Calculated properties

Task: estimate the MACE-MPA-0 (machine-learned potential) result for La3CuSnSe7 (space group P63) (-2.4% biaxial strain in the (0001) plane).
Answer: elastic strain energy 3.828 meV/atom and mean in-plane stress σ∥ (positive = tensile) -0.781 GPa

Q: What does DFT-PBEsol give for NaLi2S9 (space group Imm2)?
A: The elastic Debye temperature θD is 287.6 K.

Task: estimate the optB88-vdW result for LiSbS (space group P21/m).
Answer: bulk elastic modulus 28 GPa

Q: What does rev-vdW-DF2 give for ScAsS2 (space group P1)?
A: The directionally averaged hole effective mass (harmonic mean) is 0.911 m0.

Task: estimate the r2SCAN-L result for In3SbSe2 (space group I4/mmm) (+2.4% uniaxial strain along [110], other dimensions held).
Answer: N(E) within ~0.2 eV of EF 0.323 states/eV per atom, elastic strain energy 3.459 meV/atom and uniaxial stress (+ tensile, − compressive) 1.812 GPa

Task: estimate the DFT-PBEsol result for Fr2Ga2Sb2O (space group C2/m).
Answer: calculated smallest direct gap 0.428 eV

Q: What does MACE-MPA-0+D3(BJ) (machine-learned potential) give for SrCd2O3 (space group Immm)?
A: The GH is 39.62 GPa, the isotropic Young's modulus in the Voigt–Reuss–Hill (VRH) scheme is 104.5 GPa, the Poisson's ratio from the Hill-averaged bulk and shear moduli is 0.319, the longitudinal sound velocity vl (polycrystalline) is 4.733 km s⁻¹, the transverse acoustic velocity vT in polycrystalline form is 2.441 km s⁻¹ and the elastic Debye temperature θD is 329.9 K.

Task: estimate the DFT-PBEsol result for NiSiO3 (space group R-3) (-2.25% uniaxial strain along [0001], other dimensions held).
Answer: total magnetic moment per atom 0.40 μB per atom

In the lab, Rh (Fm-3m) shows a volume of 13.75 Å³/atom (diffraction).
Task: estimate the DFT-PBEsol result for Rh (space group I4/mmm).
Answer: cell volume per atom 13.8 Å^3/atom

Q: What does DFT-PBEsol give for Ca2HgO3 (space group R-3m)?
A: The lowest zone-centre optic mode frequency (negative when imaginary) is 97.91 1/cm.

Q: What does GAM give for SrTa2O6 (space group P4/mmm) (remark: without LO-TO splitting)?
A: The top zone-centre optical mode is 849 1/cm.

Q: What does DFT (r2SCAN) give for Ni3SnN (space group Pm-3m) (remark: without LO-TO splitting)?
A: The top zone-centre optical mode is 509 1/cm.

Q: What does hybrid DFT (HSE06) give for Hf2InN (space group R3m)?
A: The N(E) within ~0.2 eV of EF is 0.283 states/eV per atom and the average electron speed at the Fermi level is 6.084 10⁵ m/s.

Task: estimate the rVV10 result for Hf2PtS6 (space group P-3m1) (remark: without LO-TO splitting).
Answer: top zone-centre optical mode 323 1/cm

Task: estimate the r2SCAN+D3(BJ)-ATM result for Hf2S3Se (space group Pm) (-2.25% biaxial strain in the (100) plane, other dimensions held).
Answer: elastic strain energy 13.16 meV/atom and mean in-plane stress σ∥ (positive = tensile) -4.199 GPa

Q: What does PBEsol+SOC give for Zr2FeIn (space group P4/mmm)?
A: The total magnetic moment per atom is 0.16 μB per atom.

Q: What does r2SCAN+rVV10 give for Sn2Pb2S2TeSe (space group Pm) (-1.2% uniaxial strain along [100])?
A: The maximum first-shell bond length around lead is 3.638 Å and the ⟨ε⊥⟩ is 0.359 %.

Task: estimate the DFT (r2SCAN) result for CSi3Ge4 (space group P3m1).
Answer: ΔEf 0.29 eV/atom

In the lab, unstrained SiC (4H, P63mc) shows a band gap of 3.26 eV (300 K).
Q: What does hybrid DFT (HSE06) give for 4H-SiC (+1.5% biaxial strain in the (10-10) plane)?
A: The calculated band gap is 2.95 eV.

Task: estimate the DFT-PBEsol result for Mn2CoAl3 (space group P4/mmm).
Answer: lowest zone-centre optic mode frequency (negative when imaginary) 158.0 1/cm

Task: estimate the DFT (r2SCAN) result for PdNiO2 (space group R-3m) (+1% biaxial strain in the (0001) plane).
Answer: (0001) out-of-plane strain -0.537 %

Task: estimate the DFT (r2SCAN) result for Hf2CuAl (space group Amm2).
Answer: mass density 10.33 g/cm^3, nearest-neighbor distance averaged over all atoms 2.661 Å, lattice parameter along the a axis 4.102 Å, cell length b 3.289 Å, c-axis length 10.66 Å and mean Hf-site bond distance (CN = 13) 3.039 Å

Q: What does BEEF-vdW give for VMn3Ge2C2 (space group P3m1)?
A: The ΔEf is -0.20 eV/atom.

Q: What does DFT-PBEsol give for IrAu3 (space group I4/mmm) (on the lattice of IrPt3)?
A: The phonon resistivity ρph perpendicular to c at T = 300 K is 9.085 μΩ-cm, the phonon resistivity ρph parallel to c at T = 300 K is 11.38 μΩ-cm, the electron-phonon coupling parameter is 0.226 and the 300 K electron mean free path is 10.82 nm.

Q: What does DFT (LDA) give for 1T-VS2 (+3.38% shear strain between [11-20] and [0001])?
A: The lowest zone-centre optic mode frequency (negative when imaginary) is 265.9 1/cm.

Task: estimate the DFT (r2SCAN) result for Cu3TaSe3Te (space group R3m).
Answer: mass density 6.455 g/cm^3, nearest-neighbor distance averaged over all atoms 2.461 Å, lattice parameter along the a axis 8.194 Å, c-axis length 9.771 Å and mean Ta-site bond distance (CN = 10) 2.720 Å

Task: estimate the DFT (r2SCAN) result for BeCd3Se4 (space group I-42m).
Answer: cell volume per atom 25.3 Å^3/atom

Q: What does SevenNet-0 (machine-learned potential) give for W2Al (space group P-3m1)?
A: The elastic stiffness c44 is 35.42 GPa, the Poisson's ratio from the Hill-averaged bulk and shear moduli is 0.423, the longitudinal sound velocity vl (polycrystalline) is 4.776 km s⁻¹, the transverse acoustic velocity vT in polycrystalline form is 1.740 km s⁻¹ and the elastic Debye temperature θD is 235.0 K.

Q: What does OFR2 give for MoZr2C3 (space group P3m1)?
A: The N(E) within ~0.2 eV of EF is 0.628 states/eV per atom.

Task: estimate the DFT (r2SCAN) result for VIr2Zn (space group P4/mmm) (at 4 GPa).
Answer: N(E) within ~0.2 eV of EF 0.712 states/eV per atom and average electron speed at the Fermi level 5.128 10⁵ m/s

Task: estimate the DFT (r2SCAN) result for Hf3Si (space group I4/mmm).
Answer: N(E) within ~0.2 eV of EF 0.597 states/eV per atom, average electron speed at the Fermi level 4.035 10⁵ m/s, Drude plasma energy ħω_p averaged over directions 4.076 eV, ab-plane unscreened plasma frequency 4.390 eV, unscreened plasma frequency along c 3.362 eV and direction-averaged ρλ 15.76 10⁻¹⁶ Ω m²

Q: What does r2SCAN+SOC give for Cs2BaSn2Te4 (space group C2/m)?
A: The cell volume per atom is 43.1 Å^3/atom.